When AgZn<sub>2</sub>BO<sub>4</sub> (space group I-42m) is calculated with r²SCAN, the magnetic moment is 0.00 μB/atom. We ran r²SCAN on Ti<sub>4</sub>WC<sub>4</sub> (space group I4/m) and found that its magnetic moment is 0.00 μB/atom. We ran r²SCAN on Zr<sub>4</sub>Ti<sub>3</sub> (space group P6<sub>3</sub>/m) and found that its magnetic moment is 0.00 μB/atom. In the lab, Mn0.5Al0.5Ni3 (alloy, Pm-3m) shows a saturation moment per atom of 0.465 μB (Spontaneous magnetisation extrapolated to 0 K). When MnNi6Al (space group P4/mmm) is calculated with r²SCAN, the magnetic moment is 0.81 μB/atom. When TiCoNi<sub>2</sub> (space group Amm2) is calculated with r²SCAN, the magnetic moment is 0.23 μB/atom. We ran r²SCAN on Sr2GeO4 (space group P-3m1) and found that its magnetic moment is 0.00 μB/atom. When V<sub>4</sub>GaSnC<sub>2</sub> (space group P-6m2) is calculated with r²SCAN (remark: the magnetic order is undecided), the magnetic moment is 0.00 μB/atom. We ran r²SCAN on K<sub>6</sub>MgCl<sub>8</sub> (space group Fm-3m) and found that its magnetic moment is 0.00 μB/atom. When YAu<sub>3</sub>Ga<sub>2</sub> (space group C2/m) is calculated with r²SCAN, the magnetic moment is 0.00 μB/atom. When Na<sub>2</sub>LiCu(CO<sub>3</sub>)(PO<sub>4</sub>) (space group P2<sub>1</sub>/m) is calculated with r2SCAN+U, the magnetic moment is 0.00 μB/atom. We ran r²SCAN on C49 TiSi2 (space group Cmcm) and found that its magnetic moment is 0.00 μB/atom. When Ba<sub>2</sub>O(OH)<sub>2</sub> (space group R-3m) is calculated with r²SCAN, the magnetic moment is 0.00 μB/atom.